DFT-LDA run on Ta2NbN3 (R32) finished: cell parameter a = 5.050 Å, c-axis lattice parameter = 8.559 Å, volumetric mass density = 13.09 g cm⁻³, mean nearest-neighbour (NN) spacing = 2.202 Å, d_min(Nb–first shell) = 2.212 Å, maximum first-shell Nb–neighbour separation r_max = 2.212 Å
MS2 run on orthorhombic AgInBi₂ (Immm, #71), +2% isotropic strain within the (001) plane finished: average DOS within approximately ±0.2 eV of the Fermi level = 0.516 states/eV per atom, mean Fermi speed = 8.207 10⁵ m/s
PBEsol+D3(BJ) run on NaGaSSe, freestanding sheet (remark: doubtful) finished: work function Φ = 6.4 eV
CHGNet 0.3.0 (machine-learned potential) run on cubic RbGeI₃ (Pm3̄m, #221), under an applied pressure of 0.5 GPa finished: volume = 42 Å3/atom [lab value: RbGeI3 (Pm-3m) at ambient pressure: volume = 43.07 Å³/atom (diffraction)]